Simulation summary

* CoAsS (P2_13, no. 198): r²SCAN volume 14.3 Å³ per atom; vs expt.: CoAsS (Pca21): volume = 14.49 Å³/atom (diffraction)
* Sn2HfSiO8 (C2/m, no. 12): r²SCAN mean distance from the Hf site to its 6 nearest neighbours 2.084 Å
* Cr2Pt3 (I4/mmm, no. 139): GGA-PBEsol lowest optical phonon at the zone centre (negative if imaginary) 72.36 cm⁻¹
* AgCs2GaF6 (P-3m1, no. 164): r2SCAN+SOC volume 20.4 Å³ per atom
* W3B2 (P4/mbm, no. 127): HSE density of states within about 0.2 eV of the Fermi level 0.336 states/eV per atom, shear modulus (Hill average) 203.5 GPa, Young's modulus (Hill average) 513.7 GPa, elastic constant C11 639.0 GPa, elastic constant C12 198.3 GPa, elastic constant C13 246.9 GPa
* L12 TiPt3, at 4 GPa: PBEsol+DMFT largest lasting moment of a d shell in the paramagnet 0.109 μB, largest instantaneous moment of a d shell 1.554 μB, mass enhancement of the quasiparticles 1.077
* CdTiSeO6 (P312, no. 149): GGA-PBEsol volume 11.6 Å³ per atom
* AuMg3Zn2 (Amm2): GGA-PBEsol (remark: without LO-TO splitting) highest zone-center phonon 308 cm⁻¹
* ordered Hf0.75Zr0.25S2 (P-3m1, no. 164): BEEF-vdW (remark: without LO-TO splitting) highest zone-center phonon 326 cm⁻¹
* ZnAlPO (Pca2_1, no. 29): MACE-MPA-0 (machine-learned potential) elastic Debye temperature 411.4 K
* CoPt (Pmma): r2SCAN-L formation energy -0.07 eV per atom; vs expt.: CoPt (P4/mmm): formation enthalpy = -26.8 kJ/mol (ordered)
* Nb3Ta2Mo4 (P-3m1, no. 164): GGA-PBEsol phonon-limited resistivity at 300 K 7.5 μΩ cm
* Si3C (P3m1, no. 156), at 6 GPa: HSE density of states within about 0.4 eV of the Fermi level 0.149 states/eV per atom
* TiIrRhIn (I-4m2, no. 119), +0.5% biaxial strain in the (001) plane: HSE (remark: without LO-TO splitting) highest zone-center phonon 243 cm⁻¹
* Ra3Sr3Te2O4 (P-1, no. 2): mBEEF electron effective mass 0.35 electron masses
* KRbLaAsSe4 (P2/m, no. 10): r²SCAN electron effective mass 0.28 electron masses